First-principles data

In3NAsSb [P3m1] (-0.8% isotropic strain within the (0001) plane) was studied in DFT-PBEsol, where its unit cell dimension a equals 4.073 angstrom, its lattice parameter c equals 20.97 angstrom, its mass density equals 6.119 g/cm3, its avg. NN distance r_NN equals 2.443 angstrom, its shortest Sb–neighbor distance in the first coordination shell equals 2.722 angstrom and its longest center-to-vertex distance in the Sb coordination polyhedron equals 2.897 angstrom. CoNi3GeSi3 [Pm] (+3% isotropic strain within the (010) plane) was studied in DFT-r2SCAN, where its unit cell dimension a equals 5.313 angstrom, its cell parameter along the b axis equals 3.133 angstrom, its lattice parameter c equals 5.890 angstrom, its mass density equals 6.638 g/cm3, its avg. NN distance r_NN equals 2.285 angstrom and its shortest Ge–neighbor distance in the first coordination shell equals 2.344 angstrom. Within DFT-PBE, C54 TiSi2 is found to have a unit cell dimension a of 4.802 angstrom, a cell parameter along the b axis of 8.262 angstrom, a lattice parameter c of 8.567 angstrom, a mass density of 4.066 g/cm3, an avg. NN distance r_NN of 2.542 angstrom and a shortest Si–neighbor distance in the first coordination shell of 2.534 angstrom. Experiment gives it a = 4.8, b = 8.27, c = 8.55 Å (quoted from Rosenkranz and Frommeyer, on the paper's own axes) and a density of 4.04 g/cm³ (C54). BeHg2Zn [P21] was studied in DFT-PBEsol, where its unit cell dimension a equals 4.709 angstrom, its cell parameter along the b axis equals 4.815 angstrom, its lattice parameter c equals 6.364 angstrom, its mass density equals 11.12 g/cm3, its avg. NN distance r_NN equals 2.430 angstrom and its lattice angle β of the conventional cell equals 100.2 deg. Within DFT-PBE, SmNdFe17 [R3m] is found to have a unit cell dimension a of 8.539 angstrom and a lattice parameter c of 12.47 angstrom. α-AlF3 was studied in DFT-PBEsol, where its unit cell dimension a equals 4.978 angstrom, its lattice parameter c equals 12.53 angstrom, its mass density equals 3.112 g/cm3, its avg. NN distance r_NN equals 1.810 angstrom, its shortest Al–neighbor distance in the first coordination shell equals 1.810 angstrom and its longest center-to-vertex distance in the Al coordination polyhedron equals 1.810 angstrom. As measured, it has a = 4.92, c = 12.48 Å (D0_14) and a density of 3.197 g/cm³ (293 K). Within DFT-PBE, ScNbC2 [R-3m] (-0.5% isotropic strain within the (0001) plane) is found to have a unit cell dimension a of 3.186 angstrom, a lattice parameter c of 15.96 angstrom, a mass density of 5.745 g/cm3, an avg. NN distance r_NN of 2.250 angstrom, a shortest C–neighbor distance in the first coordination shell of 2.228 angstrom and a longest center-to-vertex distance in the C coordination polyhedron of 2.314 angstrom. Within DFT-r2SCAN, Zn3P2 [Pn-3m] is found to have a unit cell dimension a of 5.647 angstrom, a mass density of 4.760 g/cm3 and an avg. NN distance r_NN of 2.445 angstrom. When Zn3P2 (tetragonal D5_9 type, P42/nmc) is measured, the density is 4.55 g/cm³. Within rev-vdW-DF2, ordered Sn0.25Ge0.75Se0.75Te0.25 [Pm] (-4.5% isotropic strain within the (001) plane) is found to have a unit cell dimension a of 4.437 angstrom, a cell parameter along the b axis of 3.819 angstrom, a lattice parameter c of 11.55 angstrom, a mass density of 5.948 g/cm3, an avg. NN distance r_NN of 2.661 angstrom and a shortest Se–neighbor distance in the first coordination shell of 2.583 angstrom. Within DFT-PBE, ZrCo4Ga4Al4 [I4/mmm] is found to have a unit cell dimension a of 8.394 angstrom and a lattice parameter c of 5.135 angstrom. Within DFT-PBEsol, MgHfTiO5 [Amm2] (-3% isotropic strain within the (100) plane) is found to have a unit cell dimension a of 10.43 angstrom, a cell parameter along the b axis of 3.740 angstrom, a lattice parameter c of 9.696 angstrom, a mass density of 5.807 g/cm3, an avg. NN distance r_NN of 1.918 angstrom and a shortest Ti–neighbor distance in the first coordination shell of 1.782 angstrom. Within DFT-PBEsol, an ultrathin sheet of W3S4Se2 is found to have a unit cell dimension a of 3.188 angstrom, a cell parameter along the b axis of 16.55 angstrom, an avg. NN distance r_NN of 2.425 angstrom and a thickness t measured between outermost atomic centres of 3.304 angstrom. alpha-CuInSe2 was studied in DFT-PBEsol, where its unit cell dimension a equals 5.766 angstrom, its lattice parameter c equals 11.61 angstrom, its mass density equals 5.790 g/cm3, its avg. NN distance r_NN equals 2.453 angstrom, its shortest Cu–neighbor distance in the first coordination shell equals 2.399 angstrom and its longest center-to-vertex distance in the Cu coordination polyhedron equals 2.399 angstrom. Experiment gives CuInSe2 (I-42d) a = 5.785, c = 11.57 Å (chalcopyrite, 298 K) and a density of 5.77 g/cm³ (chalcopyrite). ordered HfS0.5SeTe0.5 [P3m1] (P3m1 ordering, 20% unlike pairs) was studied in PBE+D3(BJ), where its unit cell dimension a equals 3.706 angstrom, its lattice parameter c equals 12.37 angstrom, its mass density equals 7.613 g/cm3 and its avg. NN distance r_NN equals 2.655 angstrom. Within DFT-PBEsol, Cs2Rb2NCl [Pm] is found to have a unit cell dimension a of 8.005 angstrom, a cell parameter along the b axis of 5.424 angstrom, a lattice parameter c of 10.17 angstrom, a mass density of 3.672 g/cm3, an avg. NN distance r_NN of 2.901 angstrom and a lattice angle β of the conventional cell of 95.15 deg. MoMnO4 [Cmmm] (at a pressure of 5 GPa) was studied in DFT-PBEsol, where its unit cell dimension a equals 6.570 angstrom, its cell parameter along the b axis equals 6.390 angstrom, its lattice parameter c equals 2.795 angstrom, its mass density equals 6.082 g/cm3, its avg. NN distance r_NN equals 1.889 angstrom and its mean Mo-site bond distance (CN = 6) equals 1.964 angstrom. Measurements on MoMnO4 (α, C2/m) at ambient pressure find a density of 4.178 g/cm³ (from lattice constants).